Calculated properties

[hybrid DFT (HSE06)] (11-20)-oriented Ge3Si surface (P3m1, #156), slab thickness 9.9 Å, H-passivated: electron affinity = 3.12 eV
[DFT (r2SCAN)] (010)-oriented AgTlTe surface (Pnma, #62), 9.9 Å thick film (remark: doubtful: the cells may differ in a second way, such as a distortion that only some of them made, so their differences needn't come from the stated change): electron affinity = 3.37 eV
[DFT (PBEsol)] tetrarooseveltite (BiAsO4), (001) facet, 11.6 Å thick film: electron affinity = 4.72 eV
[DFT (PBEsol)] (010)-oriented HfSnO4 surface (Cmmm, #65), 6.8 Å thick film: electron affinity = 4.91 eV
[HSE06@PBE] wurtzite ZnTe (P63mc), (11-20) surface, 12.8 Å film: electron affinity = 2.98 eV; vs observed: ZnTe (zincblende, F-43m): electron affinity = 3.53 eV (300 K)
[WC] β-InSe (P63/mmc), sheet, 2 layers: electron affinity = 4.67 eV; vs observed: InSe (layered, R3m): electron affinity = 4.45 eV (few layers)
[DFT (PBE)] (10-10)-oriented Pb6S5Se surface (P-3m1, #164), 7.4 Å thick film: electron affinity = 4.10 eV
[DFT (LDA)] (11-20)-oriented wurtzite CdO surface, 3.6 Å thick film: electron affinity = 4.76 eV
[DFT (PBE)] ScInN2 (Pmmn), (010) surface, 9.1 Å film: electron affinity = 2.77 eV
[DFT (LDA)] galena (PbS) (Fm-3m), (001) surface, 8.8 Å film: electron affinity = 3.67 eV; vs observed: PbS (Fm-3m): electron affinity = 4.6 eV (300 K)
[PBE+D3(BJ)] AgNO2 (Imm2, #44), two-dimensional crystal, layer count 5: electron affinity = 5.50 eV
[hybrid DFT (HSE06)] SbN, two-dimensional crystal: electron affinity = 2.82 eV
[DFT (PBE)] Cd2SeTe (P3m1), (11-20) surface, 9.1 Å film: electron affinity = 4.13 eV
[DFT (PBE)] (11-20)-oriented SiGe surface (P3m1, #156), slab thickness 3.9 Å, H-passivated: electron affinity = 2.57 eV
[hybrid DFT (HSE06)] (010)-oriented MgZnO2 surface (C2/m, #12), 7.5 Å thick film: electron affinity = 3.19 eV
[DFT (PBEsol)] (110)-oriented zinc-blende AlN surface, 7.8 Å thick film: electron affinity = 3.30 eV; vs observed: AlN (P63mc): electron affinity = 1.9 eV
[DFT (r2SCAN)] (110)-oriented Rb2ClBr surface (P4/mmm, #123), 14.5 Å thick film: electron affinity = 1.00 eV
[DFT (r2SCAN)] (001)-oriented YbTe surface (Fm-3m, #225), 6.2 Å thick film: electron affinity = 2.97 eV
[HSEsol] Mg3ZnO4 (P4/mmm), (110) surface, 8.5 Å film: electron affinity = 1.78 eV
[DFT (r2SCAN)] alpha-CsHF2 (I4/mcm), (100) surface, 12.2 Å film: electron affinity = 0.72 eV
[PBE+D3] InGaSe2 (R3m, #160), two-dimensional crystal, number of layers: 1 (remark: doubtful): electron affinity = 4.45 eV
[PBE+D3(BJ)] (11-20)-oriented CuPt-ordered Ga2PAs surface, 5.9 Å thick film: electron affinity = 4.79 eV
[HSE06@PBE] (110)-oriented Mg2Si surface (Fm-3m, #225), 11.2 Å thick film: electron affinity = 3.50 eV
[DFT (PBE)] (10-10)-oriented ScInGa2O6 surface (P-3m1, #164), 8.6 Å thick film: electron affinity = 4.38 eV